Simulation summary

MgAg₂Cd [Fm-3m]
functional: PET-OMat-S (machine-learned potential)
Voigt–Reuss–Hill shear modulus: 21.16 GPa
Young's modulus (Voigt–Reuss–Hill average): 57.51 GPa
C11: 75.76 GPa
C12: 64.21 GPa
C44: 46.40 GPa
isotropic Poisson ratio (VRH): 0.359

InLiO [C2/m]
functional: SevenNet-0 (machine-learned potential)
Voigt–Reuss–Hill shear modulus: 14.02 GPa
Young's modulus (Voigt–Reuss–Hill average): 38.60 GPa
isotropic Poisson ratio (VRH): 0.377
polycrystalline longitudinal sound velocity: 3.953 km/s
polycrystalline transverse sound velocity: 1.759 km/s
θ_D from elastic constants: 230.6 K

TiSiO₄ [C2]
functional: MACE-MPA-0 (machine-learned potential)
Voigt–Reuss–Hill shear modulus: 15.97 GPa
Young's modulus (Voigt–Reuss–Hill average): 41.34 GPa

Cu2ZnSnS4 [I-42m]
functional: vdW-DF-cx
Voigt–Reuss–Hill shear modulus: 28.27 GPa
Young's modulus (Voigt–Reuss–Hill average): 75.88 GPa
C11: 102.2 GPa
C12: 70.35 GPa
C13: 68.31 GPa
C33: 102.8 GPa

Ti₂NiAl₃ [Pmm2]
functional: MACE-MPA-0 (machine-learned potential)
Voigt–Reuss–Hill shear modulus: 66.33 GPa
Young's modulus (Voigt–Reuss–Hill average): 170.2 GPa
isotropic Poisson ratio (VRH): 0.283
polycrystalline longitudinal sound velocity: 7.089 km/s
polycrystalline transverse sound velocity: 3.901 km/s
θ_D from elastic constants: 525.5 K

In₄P₂AsSb [I-42m]
functional: PET-OMat-S (machine-learned potential)
Voigt–Reuss–Hill shear modulus: 24.74 GPa
Young's modulus (Voigt–Reuss–Hill average): 63.39 GPa
highest zone-center phonon frequency of the computed cell: 293.3 1/cm
total energy with respect to the Pmm2-ordered phase: -0.617 meV/atom
isotropic Poisson ratio (VRH): 0.281
theoretical Vickers hardness (H_v, empirical model): 3.735 GPa

MgAg5P [P4/mmm]
functional: PET-OMat-S (machine-learned potential)
Voigt–Reuss–Hill shear modulus: 21.75 GPa
Young's modulus (Voigt–Reuss–Hill average): 59.55 GPa
C11: 105.4 GPa
C12: 54.71 GPa
C13: 65.95 GPa
C33: 99.12 GPa

zincblende GaSb
functional: PBE
Voigt–Reuss–Hill shear modulus: 28.44 GPa
Young's modulus (Voigt–Reuss–Hill average): 70.39 GPa
C11: 71.73 GPa
C12: 31.22 GPa
C44: 35.69 GPa
isotropic Poisson ratio (VRH): 0.238
observed: shear modulus = 34 GPa (polycrystal, 298 K), Young's modulus = 76 GPa (sphalerite), C11 = 88.39 GPa (single crystal, 298 K), C12 = 40.3 GPa (cubic), C44 = 43.16 GPa (298 K, ultrasonic wave velocities), Poisson's ratio = 0.3 (sphalerite)